GW (G₀W₀@PBE) gives MgS2 (R-3m, rhombohedral) ([0001], [1-100] shear strain component = +1.5%) a calculated smallest direct gap of 2.487 eV. DFT-LDA gives Sc3BPb (Pm-3m) a mean atomic volume of 19 A^3/atom. In the lab, it shows a volume of 19.75 Å³/atom (diffraction). PET-MAD-S 1.6 (machine-learned potential) predicts that AgCd2AlS4 (Pmn21) has a bulk modulus of 62 GPa. HSE03 predicts that TiSi2O6 (C222, orthorhombic) has a calculated smallest direct gap of 5.853 eV. rVV10 gives BN (boron nitride) (P6_3/mmc, hexagonal) (ε_biax = +1% in the (0001) plane, all other strains zero) (remark: without LO-TO splitting) a top zone-centre optical mode of 1275 cm-1. When unstrained BN (hexagonal layered (h-BN), P63/mmc) is measured, the highest zone-centre phonon is 1365 cm⁻¹ (powder, Raman spectroscopy). GGA-PBEsol gives Mg6S2Se3Te (P3m1, trigonal) a bulk modulus of 48 GPa. MACE-MPA-0 (machine-learned potential) gives Si3GeSn2 (Imm2, orthorhombic) an E_form of 0.1 eV per atom. GGA-PBEsol gives titanium dioxide(B) (C2/m, monoclinic) (+1.2% (010) biaxial strain) (remark: doubtful) an average electron effective mass of 1.94 mₑ. In experiments on unstrained TiO2 (anatase, I41/amd), the electron mass is 1 m_e (approximate). PET-OMat-S (machine-learned potential) gives TaMoN (P4/nmm) a mean atomic volume of 13 A^3/atom. Experimentally, TaMoN (P4/nmm) has a volume of 12.34 Å³/atom (diffraction). PET-OMat-S (machine-learned potential) predicts that TaNbMoSi6 (P222_1, orthorhombic) (ordered P2221 structure with 100% unlike-atom pairs) has a G_Hill of 134.0 GPa, a Hill-averaged Young's modulus of 324.8 GPa, a highest zone-center phonon frequency of the computed cell of 417.4 cm-1 and an energy difference ΔE with respect to the P2 ordered configuration of 0.455 meV/atom. GGA-PBE predicts that a 2D form of LaOBiS2 (in-plane εxx = εyy = -1.6%) has an E_strained − E_unstrained of 6.393 meV/atom and an average in-plane stress (tensile positive) of -3.797 N/m. optB88-vdW gives CsCl-type LaAg (Pm-3m) a bulk modulus of 53 GPa. Experimentally, it has a bulk modulus of 48.9 GPa (270 K, from measured elastic constants). SCAN gives ScCo6AsP3 (P-6m2, hexagonal) a D(E) averaged from about 0.4 eV below to about 0.4 eV above EF of 0.653 states/eV per atom. rev-vdW-DF2 gives ordered PbS0.25Se0.75 (Pm, monoclinic) (at p = 2 GPa) a length of lattice vector a of 4.230 Å, a cell parameter along the b axis of 4.353 Å, a c-axis length of 11.77 Å, a density of 8.415 g/cm3, a mean nearest-neighbour (NN) spacing of 2.835 Å and a mean distance d_avg of the 3 nearest atoms from the Pb site of 2.909 Å. GGA-PBEsol gives rock-salt indium nitride a G_Hill of 104.8 GPa, a Hill-averaged Young's modulus of 263.2 GPa, a C11 of 287.8 GPa, a C12 of 124.9 GPa and a C44 of 124.1 GPa. HSE06@PBE predicts that Ca3NAs (Pm-3m, cubic) has a calculated smallest direct gap of 1.798 eV. HSE06@PBE gives stibnite (antimony sulfide) (Pnma, orthorhombic) (lattice fixed to that of Sb2Se3) a calculated bandgap energy of 1.8 eV. Measurements on unstrained Sb2S3 (antimonite, Pnma) find a band gap of 1.7 eV. GGA-PBEsol gives ordered InP0.4Sb0.6 (R3m, rhombohedral) (-2.25% (11-20) biaxial strain) an out-of-plane strain ε⊥ for the (11-20) orientation of 1.855 %. r2SCAN meta-GGA predicts that Ta5C3 (P6_3/mcm, hexagonal) has a mean atomic volume of 12 A^3/atom. HSEsol gives GeSi3C4 (Cm) (+4.5% shear strain between [001] and [010]) a calculated smallest direct gap of 3.556 eV. r2SCAN meta-GGA predicts that Rb2K2Mn2O5 (P2_1/c, monoclinic) has a magnetization M of 0.7 μ_B/atom. rev-vdW-DF2 gives CdI2-type hafnium disulfide a lowest zone-centre optic mode frequency (negative when imaginary) of 150.2 cm-1. SevenNet-0 (machine-learned potential) predicts that Mn3ZnF8 (P-42m) (+2.4% uniaxial strain along [001], other dimensions held) has an E_strained − E_unstrained of 2.597 meV/atom and an applied uniaxial stress (σ > 0 for tension) of 2.518 GPa. CHGNet 0.3.0 (machine-learned potential) gives NbW2 (Fmmm, orthorhombic) a bulk modulus of 286 GPa.